First-principles data

rhombohedral AlInO3 (R3c) by PBE => calculated lowest direct band-gap energy E_dir 2.279 eV
cubic K3W4O12 (Im-3m), +2% uniaxial deformation along [001], cell otherwise fixed by PBEsol => average nearest-neighbor distance 2.078 Å, shortest center-to-vertex distance in the O coordination polyhedron 1.943 Å, longest O–neighbour distance in the first coordination sphere 1.982 Å
Ni3Cu3Sn2 (R-3m) by r²SCAN (remark: doubtful: it includes the strain energy of another functional's geometry) => heat of formation -0.03 eV/atom
tetragonal Ti2CdP2 (P4mm), external pressure of 10 GPa by PBEsol => mean atomic volume 18.2 Å^3/atom
alpha2-Ti3Ga by PBEsol => density ρ 5.652 g/cm³, average nearest-neighbor distance 2.760 Å, lattice constant a 5.616 Å, c lattice constant 4.590 Å, mean distance d_avg of the 12 nearest atoms from the Ga site 2.799 Å; vs observed: a = 5.75 Å (Ni3Sn type)
trigonal MnZn4S5 (P3m1), biaxial ε∥ = -2.4%, (11-20) plane by PBEsol (remark: doubtful: the gap is so narrow that the bands may be inverted) => effective mass of electrons 2.45 m_0
orthorhombic Co2Ge (Pnma) by r²SCAN => DOS within ~0.4 eV of EF 0.735 states/eV per atom, spin polarization ratio near the Fermi energy -44.40 %, maximum spin magnetic moment on a single atom 1.198 μB
cubic Ba3GeSe4 (Pm-3m) by HSE06@PBE (remark: doubtful: the k-mesh, or the interpolation on it, may be too coarse) => calculated band gap 1.51 eV
rhombohedral Sr2ScRuO6 (R-3), at the lattice parameters of Sr2LaRuO6 by PBE => maximum spin magnetic moment on a single atom 1.954 μB; vs observed: unstrained Sr2ScRuO6 (P21/c): ordered moment 1.97 μB (for Ru, 3 K, neutron powder diffraction)
monoclinic W2MoSi6 (C2/m), biaxial ε∥ = +1%, (001) plane by PBEsol => lattice constant a 12.09 Å, b-axis lattice constant 4.575 Å, c lattice constant 4.507 Å, density ρ 8.573 g/cm³, average nearest-neighbor distance 2.593 Å, shortest center-to-vertex distance in the W coordination polyhedron 2.603 Å
rhombohedral NaTaO3 (R-3) by SevenNet-l3i5 (machine-learned potential) => heat of formation -2.65 eV/atom; vs observed: NaTaO3 (orthorhombic perovskite, Pnma): formation enthalpy -1378 kJ/mol (powder, 298 K, oxide melt solution calorimetry with thermochemical cycle)
B20 CoSi (P213) by PET-OMat-S (machine-learned potential) => bulk modulus B 218 GPa; vs observed: bulk modulus 207 GPa
marcasite FeTe2 (Pnnm), -2% uniaxial strain parallel to [010] by PBE => mean atomic volume 21.1 Å^3/atom; vs observed: unstrained FeTe2 (Pnnm): volume 21.44 Å³/atom (diffraction)
hexagonal NaMgP (P63mc) by PBE+D3(BJ) => heat of formation -0.45 eV/atom
monoclinic Ag2PbO2 (C2/c), biaxial ε∥ = -1.5%, (001) plane by vdW-DF-cx (remark: doubtful: it relaxed to a cell whose proportions differ from the given one's by over 8%) => mean atomic volume 16.7 Å^3/atom; vs observed: unstrained Ag2PbO2 (C2/c): volume 17.34 Å³/atom (diffraction)
hexagonal Au4InGe (P-6m2) by PBE => DOS within ~0.2 eV of EF 0.325 states/eV per atom
10H-SiC (P3m1), -1% uniaxial strain along [1-100] by PBE => mean atomic volume 10.4 Å^3/atom; vs observed: unstrained SiC (P3m1): volume 10.34 Å³/atom (diffraction)
L10 PtZn by PET-OMat-S (machine-learned potential) => heat of formation -0.57 eV/atom
rhombohedral YScIn2N4 (R-3m) by PBEsol0 => calculated band gap 3.61 eV
Pb2SSe (P4/mmm), -1% uniaxial strain along [001] by LAK => mean atomic volume 29.5 Å^3/atom
tetragonal TaRhIr2 (P4/mmm) by PBEsol => density ρ 19.11 g/cm³, average nearest-neighbor distance 2.736 Å, lattice constant a 3.879 Å, c lattice constant 3.860 Å, mean distance d_avg of the 12 nearest atoms from the Ir site 2.738 Å
Hf3SSe5 (P3m1) by PBE+D3(BJ) => mean atomic volume 23.8 Å^3/atom
tetragonal Ti2PdZn (P4/mmm), biaxial ε∥ = -3%, (001) plane by PET-OMAD-S (machine-learned potential) => mean atomic volume 15.0 Å^3/atom
orthorhombic ordered Ge0.5Si0.5O2 (Cmmm) by vdW-DF-cx => mean atomic volume 8.8 Å^3/atom